DFT results

Q: What does HSE06+BSE give for lutetium orthoaluminate (LuAlO₃) (space group R3m) (on the lattice of BiAlO3)?
A: The optical reflectance for 589 nm light is 12.43 % and the real part of the complex refractive index at 589 nm is 2.089.
Experiment gives unstrained LuAlO3 (Pnma) a refractive index of 1.94 (single crystal, at 365 nm, Ce-activated).

Q: What does PBEsol give for Mg2AgO6Br (space group R3)?
A: The optical reflectance for 589 nm light is 26.78 %, the k at 589 nm is 1.016, the real part of the complex refractive index at 193 nm is 0.937 and the k at 193 nm is 1.549.

Q: What does PBEsol give for copper aluminum selenide (CuAlSe₂) (space group Cm) (on the lattice of CuAlS2)?
A: The optical reflectance for 589 nm light is 29.47 %, the real part of the complex refractive index at 589 nm is 3.306, the k at 589 nm is 0.456, the real part of the complex refractive index at 193 nm is 2.180 and the k at 193 nm is 2.430.
As measured, unstrained CuAlSe2 (chalcopyrite, I-42d) has a refractive index of 2.6.

Task: estimate the OFR2 result for Ta4AlGa (space group Cmmm).
Answer: optical reflectance for 589 nm light 53.15 %, real part of the complex refractive index at 589 nm 3.622, k at 589 nm 3.092, real part of the complex refractive index at 193 nm 1.741 and k at 193 nm 2.413

Task: estimate the r²SCAN result for UNi4Zn (space group F-43m).
Answer: optical reflectance for 589 nm light 60.78 %, real part of the complex refractive index at 589 nm 3.951, k at 589 nm 3.972, real part of the complex refractive index at 193 nm 1.369 and k at 193 nm 2.564

Task: estimate the PBEsol result for PbGe2Si5 (space group Pmm2).
Answer: optical reflectance for 589 nm light 47.62 %, real part of the complex refractive index at 589 nm 5.054, k at 589 nm 1.396, real part of the complex refractive index at 193 nm 0.712 and k at 193 nm 2.465

Task: estimate the LDA result for CaAgSb (space group Pnma).
Answer: optical reflectance for 589 nm light 49.35 %, real part of the complex refractive index at 589 nm 4.618, k at 589 nm 2.215, real part of the complex refractive index at 193 nm 1.247 and k at 193 nm 1.808

Task: estimate the PBEsol result for ordered Cu₃Si₀.₅Ge₀.₅ (space group Pmm2).
Answer: optical reflectance for 589 nm light 53.95 %, real part of the complex refractive index at 589 nm 2.935, k at 589 nm 3.164, real part of the complex refractive index at 193 nm 1.399 and k at 193 nm 2.093

Task: estimate the PBEsol result for chalcopyrite CdSnAs2 (space group I-42d).
Answer: optical reflectance for 589 nm light 38.22 %, real part of the complex refractive index at 589 nm 3.366, k at 589 nm 1.652, real part of the complex refractive index at 193 nm 1.046 and k at 193 nm 2.300
In the lab, it shows a refractive index of 3.7 (experimental value quoted from a compilation).

Q: What does AM05 give for zinc-blende mercury(II) sulfide?
A: The optical reflectance for 589 nm light is 30.01 %, the real part of the complex refractive index at 589 nm is 3.139, the k at 589 nm is 0.899, the real part of the complex refractive index at 193 nm is 2.073 and the k at 193 nm is 1.175.
In the lab, it shows a refractive index of 3.37 (at 589 nm, cation coordination 4, mean if anisotropic).

Task: estimate the G0W0+BSE result for Si2PN3 (space group P21) (on the lattice of Ge2PN3).
Answer: optical reflectance for 589 nm light 23.05 % and real part of the complex refractive index at 589 nm 2.847

Q: What does PBEsol give for YFeGa (space group P4/nmm) (+1% biaxial strain in the (110) plane)?
A: The optical reflectance for 589 nm light is 48.98 %, the real part of the complex refractive index at 589 nm is 2.593, the k at 589 nm is 2.724, the real part of the complex refractive index at 193 nm is 1.613 and the k at 193 nm is 1.861.

Task: estimate the MS1 result for Bi2Ir2O7 (space group Fd-3m).
Answer: optical reflectance for 589 nm light 12.89 %, real part of the complex refractive index at 589 nm 2.019, k at 589 nm 0.395, real part of the complex refractive index at 193 nm 1.724 and k at 193 nm 1.808

Task: estimate the r²SCAN result for Mg₂ZnSnO₄ (space group C2/m) (remark: doubtful: the result may have an error that comes from the set-up or the analysis).
Answer: optical reflectance for 589 nm light 12.79 %

Q: What does PBEsol give for Zr₂S₃ (space group C2/m) (-0.75% uniaxial strain along [100])?
A: The optical reflectance for 589 nm light is 30.17 %, the real part of the complex refractive index at 589 nm is 1.856, the k at 589 nm is 1.573, the real part of the complex refractive index at 193 nm is 2.228 and the k at 193 nm is 2.041.

Task: estimate the r²SCAN result for Sc₂MnAgC (space group P4/mmm).
Answer: optical reflectance for 589 nm light 38.65 %, real part of the complex refractive index at 589 nm 2.586, k at 589 nm 2.000, real part of the complex refractive index at 193 nm 1.546 and k at 193 nm 1.877

Task: estimate the r²SCAN result for In₃Au₂P₅ (space group P4/mmm) (on the lattice of In3Ga2P5).
Answer: optical reflectance for 589 nm light 60.17 %, real part of the complex refractive index at 589 nm 2.317, k at 589 nm 3.502, real part of the complex refractive index at 193 nm 1.081 and k at 193 nm 2.264

Task: estimate the r²SCAN result for FePdSb (space group P4/nmm) (remark: doubtful: two programs disagree under PBEsol).
Answer: optical reflectance for 589 nm light 53.49 %, real part of the complex refractive index at 589 nm 2.564 and k at 589 nm 3.058

Task: estimate the r²SCAN result for TaW₅Mo₄ (space group P4/mmm) (+3% biaxial strain in the (001) plane).
Answer: optical reflectance for 589 nm light 57.55 %, real part of the complex refractive index at 589 nm 3.810 and real part of the complex refractive index at 193 nm 1.097

Task: estimate the r²SCAN result for Hf₄AlC₃ (space group P6₃/mmc).
Answer: optical reflectance for 589 nm light 51.13 %, real part of the complex refractive index at 589 nm 3.476, k at 589 nm 2.901, real part of the complex refractive index at 193 nm 1.919 and k at 193 nm 1.777

Task: estimate the PBEsol result for Al₄GaN₄As (space group I-4m2) (+3% uniaxial strain along [001], other dimensions held) (remark: doubtful).
Answer: optical reflectance for 589 nm light 7.076 %, real part of the complex refractive index at 589 nm 1.695 and k at 589 nm 0.182

Task: estimate the GW (G0W0@HSE06) result for GeCl3 (space group R-3) (at 3 GPa) (remark: doubtful: the result may owe much to the strain of another method's geometry).
Answer: optical reflectance for 589 nm light 7.755 %, real part of the complex refractive index at 589 nm 1.772, real part of the complex refractive index at 193 nm 2.102 and k at 193 nm 0.000

Q: What does PBEsol give for B2 TiRu?
A: The optical reflectance for 589 nm light is 61.45 %, the k at 589 nm is 3.781 and the real part of the complex refractive index at 193 nm is 0.846.

Task: estimate the r²SCAN result for TiMo₂CrN₄ (space group P3m1).
Answer: optical reflectance for 589 nm light 65.70 %, real part of the complex refractive index at 589 nm 2.432, k at 589 nm 4.073, real part of the complex refractive index at 193 nm 2.196 and k at 193 nm 1.725